[PBEsol] Heusler Au2ZrIn (space group Fm-3m): ω_log = 7.1 meV, clean-limit London penetration depth = 46 nm, coherence length ξ of the defect-free superconductor = 1358 nm, λ⟨ω²⟩ = 49 meV²
[r2SCAN] Ru2VGa (space group Fm-3m): D_calc = 10.06 g/cc, formation energy with respect to competing phases = -146 meV/atom, E_coh = 5.58 eV/atom, density of states at the Fermi level = 0.13 per eV per atom
[r2SCAN] Rh5Tc (space group P4/mmm): D_calc = 12.30 g/cc, formation energy with respect to competing phases = 47 meV/atom, E_coh = 5.63 eV/atom, density of states at the Fermi level = 1.01 per eV per atom
[r2SCAN+rVV10] InPt (space group P6/mmm): D_calc = 12.70 g/cc, formation energy with respect to competing phases = 19 meV/atom, E_coh = 4.96 eV/atom, density of states at the Fermi level = 0.23 per eV per atom
[r2SCAN with independent particles and HSE06's gap] Li2Na3Ge2S5 (space group P-1), gap: HSE06, wavelength: 589, thickness: 500: polarization anisotropy of the absorption onset = 0.72 eV, optical absorption coefficient α at 589 nm = 0.00 per μm, photovoltaic efficiency limit for an absorber thickness of 500 nm = 9.0 %, high-frequency dielectric constant ε_∞ in the independent-particle approximation = 4.62
[r2SCAN] Sn2SeS (space group Pmc21): largest principal effective mass of holes = 1.34 m_e, VB1–VB2 splitting at the VBM = 0.55 eV, smallest vertical gap to the next band up among states near the conduction band edge = 0.60 eV, minimum splitting between the top two valence bands near the VBM = 0.20 eV, mean in-plane m_e* (r²SCAN) = 0.17 m_e
[r2SCAN] In2Na4F (space group Cmmm): net magnetization = 0.00 Bohr magnetons per atom
[HSE06] Ho5O7Cl (space group R-3m) (remark: 4f levels left out): calculated band gap E_g = 5.82 eV
[r2SCAN] HfBaCl6 (space group R-3): ΔE_f = -2.42 eV/atom
[r2SCAN] V4C3H (space group R-3m): net magnetization = 0.00 Bohr magnetons per atom
[r2SCAN] GaLuF6 (space group R-3): D_calc = 5.14 g/cc, E_coh = 5.18 eV/atom
[HSE06] POBr9 (space group P63): calculated E_g^dir = 3.03 eV
[r2SCAN] PbPt5Ge (space group P4/mmm): D_calc = 17.64 g/cc, formation energy with respect to competing phases = 10 meV/atom, E_coh = 5.28 eV/atom, density of states at the Fermi level = 0.12 per eV per atom
[r2SCAN with independent particles and r2SCAN's gap, where absorption reaches 1 per μm] chalcopyrite ZnSiSb2 (remark: by direct transitions alone, 0.29 eV above the indirect gap): photon energy at α = 1 × 10⁴ cm⁻¹ = 1.12 eV
[r2SCAN+rVV10] BaTeCl6 (space group R-3): V/N = 30.5 Å³/atom
[r2SCAN, of the electrons alone, at long wavelengths] magnesium orthosilicate (space group P-3m1): refractive index n = 1.646, birefringence Δn = 0.025 [experiment: Mg2SiO4 (forsterite): refractive index 1.65 (approximate mean index); Mg2SiO4 (forsterite, Pnma): size of the birefringence 0.035 (at 589 nm, gamma minus alpha)]
[the Bethe-Salpeter equation (on r2SCAN's bands)] Au2Ba3F4 (space group I4/mmm): BSE binding energy of the lowest singlet exciton = 0.391 eV, energy of the first bright exciton relative to the lowest singlet exciton = 0.000 meV, splitting between the lowest singlet and the first non-dark singlet = 0.000 meV, total oscillator strength of the lowest bright exciton = 3.38 per nm³, oscillator strength of the first bright exciton along its strongest polarization direction = 5.1 per nm³, energy of the lowest singlet exciton relative to the lowest triplet = 236.4 meV
[PBE, for the best-conducting or the mean polarisation] Al2GaPt2 (space group P-3m1), wavelength: 633, thickness: 10: lowest plasmon resonance energy (max-conductivity or avg. polarization) = 17.43 eV
[r2SCAN+rVV10] Rb2Se3 (space group Cmc21): V/N = 33.0 Å³/atom [experiment: volume 34.02 Å³/atom (diffraction)]
[a learned potential, Reuss's bound at 300 K, on a structure that the potential relaxed and DFT didn't] Tl2HgTb3 (space group P4/mmm): MLIP-predicted bulk modulus (Reuss average) at 300 K = 64.5 GPa
[Boltzmann equation in PET-MAD, on a structure that the potential relaxed and DFT didn't] tolovkite (IrSbS) (space group P213), temperature: 300: ratio of coherences' conductivity κ_C to total lattice thermal conductivity at 300 K (Boltzmann equation, machine-learned force field) = 0.0 %, relative contribution of four-phonon processes to the scattering of heat-carrying modes at 300 K, from the Boltzmann transport equation with a machine-learned potential = 4 %, phonon mean free path at 50% cumulative lattice thermal conductivity at 300 K (BTE, machine-learning potential) = 134.6 nm
[r2SCAN] sodium orthoborate (space group P21/c): ΔE_f = -2.14 eV/atom
[at 0 K, r2SCAN] WAlKO5 (space group Cc): largest component of the clamped Pockels tensor = 22.75 pm/V, largest n³r at constant strain = 175.6 pm/V, constant-strain n³r normalised by the permittivity along the field for the most favourable direction = 12.10 pm/V
[r2SCAN] TiSr2GeO6 (space group P4/mmm): V/N = 11.4 Å³/atom
[r2SCAN] ScAl3C3 (space group P63/mmc): calculated E_g^dir = 1.73 eV
[HSE06] RbNaSeO3 (space group P63mc): calculated E_g^dir = 6.19 eV
[r2SCAN] Fe2VAl (space group Fm-3m): ΔE_f = -0.26 eV/atom
[PBE0] BaLiCl3 (space group Pm-3m): bandgap calculated with the PBE0 hybrid functional = 6.28 eV
[a constant relaxation time in r2SCAN with spin-orbit coupling] Nd3SrON3 (space group P4/mmm), temperature: 600: S (undoped, T = 600 K) = -102 μV/K
[r2SCAN] Sn7Sc2 (space group I-4m2): hyperbolic window width ΔE = 0.00 eV, chroma = 4, CIE 1976 lightness (L*) = 87, CIE a* = 0.00, b* (yellowness/blueness) = 4, lowest plasma energy E_p over electric-field directions = 2.16 eV
[HSE06] pseudowollastonite-type BaGeO3 (space group C2/c): calculated band gap E_g = 5.46 eV
[r2SCAN, of the electrons alone, at long wavelengths] magnesium metaphosphate (space group C2/c): birefringence Δn = 0.037, refractive index n = 1.578 [experiment: MgP2O6 (amorphous): refractive index 1.4974 (at 546.1 nm)]